Calculated properties

We ran HSE on tetragonal Rh4Zn3P [I4/mmm] and found that its DOS near E_F (about ±0.2 eV) is 0.152 states/eV per atom.
When trigonal Sc2Ti3N4 [P-3m1] is calculated with LDA, the DOS near E_F (about ±0.2 eV) is 0.468 states/eV per atom.
We ran HSE on monoclinic Au3Ni4In2 [C2/m] (+2% biaxial strain in the (001) plane, other dimensions held) and found that its DOS near E_F (about ±0.2 eV) is 0.306 states/eV per atom, its strain-induced change in total energy is 12.65 meV per atom and its ⟨σ_∥⟩ (tension positive) is 6.415 GPa.
We ran LDA on tetragonal CaCuOSe [P4/nmm] and found that its DOS near E_F (about ±0.2 eV) is 0.865 states/eV per atom.
We ran r²SCAN on cubic UIrSb [F-43m] and found that its DOS near E_F (about ±0.2 eV) is 2.182 states/eV per atom, its Fermi-surface average of v_F is 0.607 10⁵ m/s, its spin polarization P close to the Fermi level is 99.86 %, its polycrystalline shear modulus in the Voigt-Reuss-Hill approximation is 41.14 GPa, its Hill Young's modulus E_H is 111.8 GPa and its elastic stiffness coefficient c11 is 207.6 GPa.
When hexagonal ZrCu2Sn [P63/mmc] is calculated with LDA, the DOS near E_F (about ±0.2 eV) is 0.254 states/eV per atom.
We ran r²SCAN+rVV10 on TiMnTe4 [C2/m] (at 4 GPa) and found that its DOS near E_F (about ±0.2 eV) is 0.379 states/eV per atom, its spin polarization P close to the Fermi level is 54.31 % and its maximum site-projected spin moment is 3.601 μ_B.
We ran PBEsol+SOC on tetragonal CaCrRh2 [P4/mmm] (at 9 GPa) and found that its DOS near E_F (about ±0.2 eV) is 0.789 states/eV per atom, its maximum site-projected spin moment is 1.757 μ_B and its largest absolute orbital contribution to an atom's magnetic moment is 0.026 μ_B.
We ran r²SCAN+D3(BJ) on Sr4CaZn [P4/mmm] and found that its DOS near E_F (about ±0.2 eV) is 1.137 states/eV per atom.
We ran GGA-PBEsol on CdSn4S2Te3 [I4/mmm] (on the lattice of PbSn4S2Te3) and found that its DOS near E_F (about ±0.2 eV) is 0.247 states/eV per atom.
We ran r²SCAN on cubic CrIr7 [Fm-3m] and found that its DOS near E_F (about ±0.2 eV) is 0.771 states/eV per atom, its spin polarization P close to the Fermi level is 19.54 % and its maximum site-projected spin moment is 2.719 μ_B.
When tetragonal Pd5TlSb [P4/mmm] is calculated with revTPSS, the DOS near E_F (about ±0.2 eV) is 0.189 states/eV per atom.
When tetragonal TiNi2Ga [P4/mmm] (+1.6% biaxial strain in the (001) plane) is calculated with LAK, the DOS near E_F (about ±0.2 eV) is 0.764 states/eV per atom and the Fermi-surface average of v_F is 2.553 10⁵ m/s.
We ran HISS on tetragonal MgCo2AsP [I4mm] and found that its DOS near E_F (about ±0.2 eV) is 0.427 states/eV per atom.
Experiment gives unstrained Fe3Ge (Pm-3m) an ordered moment of 2.2 μB (for Fe, magnetization and Mossbauer spectroscopy). We ran GGA-PBEsol on Fe3Ge [Fm-3m] (+1% biaxial strain in the (110) plane) and found that its DOS near E_F (about ±0.2 eV) is 0.771 states/eV per atom, its Fermi-surface average of v_F is 2.756 10⁵ m/s, its spin polarization P close to the Fermi level is -22.32 %, its maximum site-projected spin moment is 2.533 μ_B and its ⟨σ_∥⟩ (tension positive) is 3.866 GPa.
We ran r²SCAN on tetragonal Nb4CrMoB4 [P4/m] and found that its DOS near E_F (about ±0.2 eV) is 0.318 states/eV per atom, its polycrystalline shear modulus in the Voigt-Reuss-Hill approximation is 199.4 GPa, its Hill Young's modulus E_H is 480.6 GPa, its elastic stiffness coefficient c11 is 546.1 GPa, its elastic stiffness coefficient c12 is 121.4 GPa and its elastic stiffness coefficient c13 is 151.2 GPa.
We ran LDA on hexagonal TiZnIn [P63/mmc] and found that its DOS near E_F (about ±0.2 eV) is 0.526 states/eV per atom.
When GeBiS [C2/m] is calculated with rev-vdW-DF2, the DOS near E_F (about ±0.2 eV) is 0.182 states/eV per atom.
When hexagonal BaCo2Si [P63/mmc] is calculated with HSE, the DOS near E_F (about ±0.2 eV) is 0.228 states/eV per atom, the spin polarization P close to the Fermi level is -12.80 % and the maximum site-projected spin moment is 1.899 μ_B.
We ran HSE on bcc Nb (-1.6% biaxial strain in the (110) plane) and found that its DOS near E_F (about ±0.2 eV) is 1.253 states/eV per atom, its Fermi-surface average of v_F is 6.636 10⁵ m/s, its strain-induced change in total energy is 3.118 meV per atom and its ⟨σ_∥⟩ (tension positive) is -1.834 GPa.
We ran SCAN on trigonal NaZr2Cl6 [P-31m] and found that its DOS near E_F (about ±0.2 eV) is 0.965 states/eV per atom.
When orthorhombic NbWRuNi5 [Pmm2] is calculated with GGA-PBEsol, the DOS near E_F (about ±0.2 eV) is 1.239 states/eV per atom.
We ran HSEsol on monoclinic CoPt3Pd4 [C2/m] and found that its DOS near E_F (about ±0.2 eV) is 0.538 states/eV per atom, its spin polarization P close to the Fermi level is -44.13 % and its maximum site-projected spin moment is 2.483 μ_B.
When B2 RhIn (+1% biaxial strain in the (110) plane) is calculated with OFR2, the DOS near E_F (about ±0.2 eV) is 0.587 states/eV per atom, the Fermi-surface average of v_F is 3.860 10⁵ m/s, the strain-induced change in total energy is 1.864 meV per atom and the ⟨σ_∥⟩ (tension positive) is 2.105 GPa.
When Ba2Cu4Sn3Bi [P-4m2] is calculated with LDA (remark: doubtful), the DOS near E_F (about ±0.2 eV) is 0.539 states/eV per atom.
We ran HSE on ZnPbH6 [R-3m] (on the lattice of NiPbH6) and found that its DOS near E_F (about ±0.2 eV) is 0.158 states/eV per atom.
We ran rev-vdW-DF2 on trigonal TeP2 [P-3m1] (at 1 GPa) and found that its DOS near E_F (about ±0.2 eV) is 0.168 states/eV per atom.
When MoNiAg2Al6 [Amm2] (-3% uniaxial strain along [100]) is calculated with SCAN, the DOS near E_F (about ±0.2 eV) is 0.323 states/eV per atom.
When rhombohedral Nb3V3RhGa [R3] is calculated with LDA, the DOS near E_F (about ±0.2 eV) is 1.244 states/eV per atom.
We ran r²SCAN on Ti3MnPd4 [P4/mmm] and found that its DOS near E_F (about ±0.2 eV) is 0.556 states/eV per atom.
When ZrHf3Si3Ge [Pm] (on the lattice of ZrTi3Si3Ge) is calculated with SG4, the DOS near E_F (about ±0.2 eV) is 0.238 states/eV per atom.
We ran LAK on tetragonal Sc2FeZn4Ge2 [I4/mmm] and found that its DOS near E_F (about ±0.2 eV) is 0.335 states/eV per atom, its spin polarization P close to the Fermi level is -7.28 % and its maximum site-projected spin moment is 2.688 μ_B.